[PBE+D3] 2H-gold, -0.8% equibiaxial strain in (11-20): average volume per atom = 17.2 Å³ per atom [expt.: unstrained Au (P63/mmc): volume = 17.77 Å³/atom (diffraction)]
[RPBE] monoclinic ordered InGa0.5Al0.5O3 [Cm]: computed bandgap = 1.44 eV
[DFT-LDA] VSnSe4 [P-3m1], +2.25% biaxial strain in the (0001) plane: density of states within about 0.2 eV of the Fermi energy = 0.547 states/eV per atom, spin polarisation of the electronic states near the Fermi level = 72.29 %, maximum site-projected spin moment = 1.248 Bohr magnetons
[DFT (PBEsol)] monoclinic CsRbLi4Br6 [C2/m]: average volume per atom = 27.8 Å³ per atom
[HSE06 hybrid DFT] 4H-zinc sulfide [P6_3mc], -2.25% equibiaxial strain in (0001): computed direct gap E_g,dir = 3.215 eV [expt.: unstrained ZnS (4H, P63mc): band gap = 3.85 eV]
[DFT (PBEsol)] O3-NaCrO2 [R-3m] (remark: not the ground state; without LO-TO splitting): highest-frequency Γ mode without LO–TO splitting = 550 cm-1
[HSE06 hybrid DFT] tetragonal ordered Mg0.5Zn0.5O [P4/mmm], under uniaxial strain of +2% in the [100] direction: computed bandgap = 3.51 eV [expt.: Mg0.5Zn0.5O (alloy): band gap = 4.5 eV (film)]
[DFT (PBE)] tetragonal Na3NbO8 [I-42m]: formation energy = -1.37 eV/atom
[SCAN] hexagonal TaP (tantalum phosphide) [P-6m2]: average volume per atom = 15.6 Å³ per atom
[DFT (PBE)] rhombohedral TaCo3 [R-3m], +4.5% strain along the [0001] axis, no transverse cell relaxation: density of states within about 0.4 eV of the Fermi energy = 1.223 states/eV per atom, σ_uniaxial (tensile > 0) = 17.83 GPa
[MACE-MPA-0 (machine-learned potential)] cubic Mn4Hg3Pd [Im-3m]: bulk elastic modulus = 97 GPa
[DFT (PBE)] zinc blende cadmium sulfide, -1.5% equibiaxial strain in (110): E_strain = 3.326 meV per atom, average in-plane stress (tensile positive) = -1.277 GPa
[DFT (PBEsol)] SnSiC2 [P3m1], P3m1 order with 38% unlike pairs (remark: doubtful: it includes the strain energy of another functional's geometry): relative energy vs. P63mc ordering = 10.35 meV per atom
[DFT (PBEsol)] Cd3HgSe3Te [P3m1]: ρ = 6.276 g/cm3, average nearest-neighbour interatomic distance = 2.665 angstrom, a = 4.386 angstrom, c-axis lattice parameter = 14.33 angstrom, ⟨d_NN⟩ (Hg site, 4-fold coordination) = 2.738 angstrom
[HSEsol] BiSbTe3, sheet, +3.2% biaxial strain in its plane (remark: doubtful): electron affinity χ = 4.91 eV
[PBE+D3(BJ)] monoclinic ordered Hf0.5Zr0.5STe0.5Se0.5 [Pm], -1.2% equibiaxial strain in (001): E_strain = 3.022 meV per atom, average in-plane stress (tensile positive) = -1.394 GPa
[rigid-ion Morse (force field)] rhombohedral MgCo4O5 [R3m]: softest optical mode frequency at q = 0 (negative if unstable) = 54.62 cm-1
[HSE06@PBE] tetragonal Rb2NaBiF6 [P4/mmm], constrained to the Cs2NaBiF6 lattice: computed bandgap = 4.52 eV
[TPSS] wurtzite cadmium telluride [P6_3mc]: computed direct gap E_g,dir = 0.856 eV [expt.: CdTe (P63mc): band gap = 1.47 eV (film, UV-Vis absorption)]
[DFT (PBE)] monoclinic Si6Ge3CSn2 [Cm], -1.5% equibiaxial strain in (001): density of states within about 0.4 eV of the Fermi energy = 0.139 states/eV per atom, E_strain = 4.332 meV per atom, average in-plane stress (tensile positive) = -1.941 GPa
[DFT (PBE)] monoclinic Ru2PtNiGe4 [Pm], -0.8% equibiaxial strain in (001): a = 5.657 angstrom, unit-cell parameter b = 3.232 angstrom, c-axis lattice parameter = 6.565 angstrom, ρ = 10.32 g/cm3, average nearest-neighbour interatomic distance = 2.447 angstrom, shortest Ge–neighbor distance in the first coordination shell = 2.405 angstrom
[MACE-MPA-0 (machine-learned potential)] tetragonal ScSi2NbO8 [I-4m2], -3.6% equibiaxial strain in (110): E_strain = 28.75 meV per atom, average in-plane stress (tensile positive) = -11.90 GPa
[MACE-MPA-0 (machine-learned potential)] monoclinic ordered Hf0.25Ti0.75Ge0.5Si1.5 [P2]: bulk elastic modulus = 149 GPa
[rVV10] BN [Fmm2], -1.2% uniaxial strain along [100]: conduction-band effective mass = 0.47 m_0